C30H22 (P-1): calculated and measured properties

Volume. Measurements give 9.72 Å³/atom (100 K, diffraction). Calculations give 9.27 Å³/atom with r2SCAN+rVV10.